First-principles data

1. CuGa2LiS4 (#82): HSE06+D3 ΔEf -0.96 eV/atom
2. O3Sc2 (#167), interstitial Li (Li_i): r2SCAN (remark: may include the filling of a band) binding energy of a single interstitial Li atom -1.23 eV, single-Li insertion potential -1.23 V
3. HfVIr (Cmcm), (110) surface: r2SCAN surface energy 2.63 J m-2
4. chalcopyrite CuGaTe2, (110)-oriented surface: band alignment (HSE06, as a correction to r²SCAN+rVV10) HER driving force of conduction-band electrons at pH 7 from HSE06 0.49 eV, OER driving force of photogenerated holes at pH 7 from HSE06 -0.14 eV, lower of the HER and OER driving forces at pH 7 for the most stable facet (HSE06) -0.14 eV
5. BeGeN2 (#33): HSE06 computed minimum direct energy gap 5.10 eV, ρ_calc 4.99 g cm⁻³ [observed: BeGeN2 (Pmc21): band gap 4.9 eV (powder, diffuse reflectance)]
6. rock-salt SeSn (#225): r2SCAN ΔEf -0.41 eV/atom [observed: SeSn (Pnma): formation enthalpy -21.5 kcal/mol (298 K)]
7. ordered Sr0.5Ca0.5O (#62): r2SCAN V/N 15.8 Å³ per atom
8. Ga3Sr2Zn5 (#115): r2SCAN computed energy gap 0.00 eV
9. F48LuMo8Y7 (#148): r²SCAN+U V/N 17.8 Å³ per atom
10. Li13Mg3 (#38): r²SCAN+rVV10 B0 17 GPa
11. MnP-type NiSi, (011)-oriented surface: r2SCAN (remark: on (011), next to Si) r2SCAN energy of H2 fragments coadsorbed on neighboring sites -1.26 eV
12. Ge3Pd2Sm3 (#63), (010)-oriented surface: r2SCAN (remark: on (010), S next to Sm, H to Pd) r2SCAN energy of H2S fragments coadsorbed on neighboring sites -1.51 eV
13. Cs4BaCl6 (R-3c), (11-20) surface: r²SCAN+rVV10 surface energy 0.18 J m-2
14. CuRbTe2 (#129), (103)-oriented surface: r²SCAN+rVV10 work function 4.25 eV
15. Te5Zr (#63): vdW-DF3-opt2 ΔEf -0.48 eV/atom
16. Ta2VS6 (Cm), (001) surface: r²SCAN+rVV10 surface energy 0.18 J m-2
17. C6F12Te2 (#14): a fit to the RPA's screening (on r²SCAN's bands) inverse screening radius 1.33 Å⁻¹
18. MgNa2SnTe4 (#23): r²SCAN+rVV10 V/N 30.7 Å³ per atom
19. La6WO12 (R-3), (0001) surface: HSE06, as a correction to r²SCAN+rVV10 E_vac − E_VBM (HSE06) 6.40 eV, electron affinity (EA) from the HSE06 hybrid functional 1.84 eV
20. SnTe2Tl (#164), (20-21)-oriented surface: r²SCAN+rVV10 (remark: perhaps lowered by a distortion) surface energy 0.39 J m-2
21. spinel N4Sn3 (#227): r²SCAN+rVV10, without spin-orbit coupling, over all directions conduction-band effective mass 0.13 m0
22. Na2ZnGaF7 (Imma): r2SCAN V/N 12.4 Å³ per atom
23. ThSnSe (P4/nmm): r²SCAN+rVV10 B0 90 GPa
24. Be2CuGaTe4 (#121): the study of doping limits (r²SCAN+rVV10, against HSE06's band edges) n-type pinning energy below the CBM 0.742 eV, p-type pinning level E_pin − E_VBM -0.02 eV
25. Cu2MnTe2 (#216): r2SCAN V/N 21.7 Å³ per atom
26. Sr7CuW16O48 (P1): r²SCAN+U B0 83 GPa
27. Bi3Pt2Sb (#4), (010)-oriented surface: r2SCAN surface energy 0.65 J m-2
28. Cs3PbSb3 (#8), (010)-oriented surface: RPBE (remark: relaxed again to a volume 14% larger than its try's) hydrogen adsorption energy calculated with the RPBE functional -0.05 eV, RPBE Ead(OH) -0.19 eV, RPBE adsorption energy difference ΔE_H − ΔE_OH 0.13 eV
29. ordered GaSb0.5As0.5 (#122): r2SCAN r2SCAN-calculated ε_inf 13.50
30. AlPt2Tb (#194): r2SCAN V/N 18.7 Å³ per atom
31. GaPd3Sc2 (#164): r2SCAN V/N 16.6 Å³ per atom
32. Y2Pt4Ga3 (Cmce), (041) surface: r2SCAN surface energy 1.30 J m-2